Ta2MoFe (space group Fm-3m) by MGGAC (remark: doubtful) -> mean Fermi velocity 3.983 10⁵ m/s
AgAlTe2 (space group I-42d), Hg incorporated on the Al sublattice (HgAl), substitution level 1/8 by DFT-HSE06 -> calculated widest gap near the Fermi level 1.877 eV, calculated gap between filled and empty levels 0.000 eV [measured: undoped AgAlTe2 (I-42d): band gap = 2.27 eV]
MgMnPd14 (space group P4/mmm), neutral Pd-site vacancy (VPd) (site 4 of 5), 32-atom supercell, referenced to the pure elements by DFT-r2SCAN -> formation energy 1.39 eV
HfSn3S5Se3 (space group Pm), 2D slab, 2 layers thick by r²SCAN+D3(BJ) -> hole mass (harmonic mean over directions) 0.324 m_e
Ta5WRu4(110) (space group P4/mmm), 6.8 Å slab by DFT-HSE06 (remark: doubtful: it includes the strain energy of another functional's geometry) -> surface energy 2.52 J/m²
Ir2Co(001) (space group C2/m), 12.0 Å slab by DFT-r2SCAN -> density of states within about 0.2 eV of the Fermi level 1.054 states/eV per atom, spin polarisation near the Fermi level -6.54 %, largest spin moment on one atom 2.109 μB
ZrIrSn (space group P-62c), Ga incorporated on the Sn sublattice (GaSn), substitution level 1/12 by DFT-r2SCAN -> lattice constant a 7.336 Å, lattice constant c 7.345 Å, mean distance from the doped site to its 4 nearest neighbours 2.631 Å, change in volume per atom -0.874 %
W2Co2Cu3Ni (space group Fmmm) by AM05 (remark: doubtful: it includes the strain energy of another functional's geometry) -> formation energy 0.32 eV per atom
In3SbS6 (space group P21/m), (010) surface, 7.7 Å film by DFT-r2SCAN -> electron affinity 4.18 eV
Pd5CuSe8 (space group I-4m2), neutral C interstitial, 28-atom cell by DFT-r2SCAN -> largest shift of a host atom 1.782 Å
MgScPt(001) (space group Pnma), 16.5 Å slab by DFT (LDA) -> density of states within about 0.2 eV of the Fermi level 0.679 states/eV per atom
Fe2Pd (space group Fd-3m), neutral Fe-site vacancy (VFe), 24-atom simulation cell by DFT-PBEsol -> density of states within about 0.4 eV of the Fermi level 0.864 states/eV per atom, spin polarisation near the Fermi level -15.63 %, net spin moment of the cell 39.26 μB, largest spin moment on one atom 2.537 μB
MgNiP2O7 (space group C2), neutral O-site vacancy (VO) (site 3 of 4), 33-atom simulation cell by DFT-r2SCAN -> net spin moment of the cell 6 μB, largest spin moment on one atom 1.739 μB
Ti3Mn2 (space group P4/mmm), Ni substituting for Mn (site 1 of 2), 1 in 16 by BEEF-vdW -> density of states within about 0.4 eV of the Fermi level 1.180 states/eV per atom, spin polarisation near the Fermi level -17.97 %, net spin moment of the cell 4.223 μB, largest spin moment on one atom 0.800 μB
Y2CBr2 (space group R-3m), sheet, 1 layer by r²SCAN+D3(BJ) -> calculated smallest direct gap 1.240 eV
Ru5Rh3Co4 (space group P3m1), Pt incorporated on the Rh sublattice (PtRh) (site 3 of 3), doped with 11.1% platinum by DFT-r2SCAN -> lattice constant a 2.669 Å, lattice constant c 25.02 Å, mean distance from the doped site to its 12 nearest neighbours 2.670 Å, change in volume per atom 0.344 %
Na3Sr2CaSb2Bi(010) (space group Amm2), 20.9 Å slab by DFT-HSE06 -> calculated band gap 0.86 eV
K3NaCu2As2 (space group Pm), Pb substituting for Na, 1 in 4 by DFT-r2SCAN (remark: doubtful) -> substitution energy 1.25 eV
Sb2Se (space group P-3m1), neutral Sb on the Se site (SbSe) (6-fold site), 36-atom supercell, Sb-rich conditions by r²SCAN+rVV10 (remark: doubtful: it includes the strain energy of another functional's geometry) -> formation energy 0.37 eV
Ba4SSe3(11-20) (space group R-3m), 11.5 Å slab by HISS -> ionization potential 4.52 eV
Zr2NiZn3(10-10) (space group P6_3/mmc), 4.4 Å slab by DFT-HSE06 -> density of states within about 0.2 eV of the Fermi level 0.740 states/eV per atom
Ca3Ni2Sn4 (space group C2/m) by DFT (LDA) -> density of states within about 0.2 eV of the Fermi level 0.557 states/eV per atom
PdAg5Sn2(11-20) (space group P3m1), 4.6 Å slab by DFT-r2SCAN -> density of states within about 0.2 eV of the Fermi level 0.338 states/eV per atom
Zn4S3Te (space group R3m), (11-20) surface, 7.8 Å film by DFT-PBEsol -> electron affinity 3.59 eV
CrSbS3 (space group Pnma), (001) surface, 18.8 Å film by PBEsol+DMFT -> calculated band gap 1.30 eV [measured: bulk CrSbS3 (Pnma): band gap = 0.9 eV (resistivity against temperature)]
Pd2Te3(11-20) (space group R-3m), 6.0 Å slab by SevenNet-0 (machine-learned potential) -> surface energy 0.23 J/m²
GaAl5As5Sb (space group Pm), Se incorporated on the As sublattice (SeAs) (site 5 of 5), substitution level 1/20 by PET-OMat-S (machine-learned potential) -> substitution energy -0.20 eV
Ta3MoGa2C2 (space group P3m1) by DFT-r2SCAN -> lattice constant a 3.116 Å, lattice constant c 13.29 Å
MgMnSn4 (space group Fmmm) by PBEsol+DMFT -> largest lasting moment of a d shell in the paramagnet 2.516 μB, largest instantaneous moment of a d shell 2.991 μB
TiTa4Mo5 (space group P4/mmm) by DFT-HSE06 -> calculated band gap 0.00 eV
RuAl2(100) (space group Fddd), 10.6 Å slab by DFT-r2SCAN -> mean distance to the nearest neighbour 2.499 Å, distance between the film's outermost nuclei 9.477 Å, shortest distance between two atoms 2.427 Å
MnCo2Ga4 (space group P4/mmm) by r²SCAN+rVV10 -> density of states within about 0.4 eV of the Fermi level 0.457 states/eV per atom, largest spin moment on one atom 3.321 μB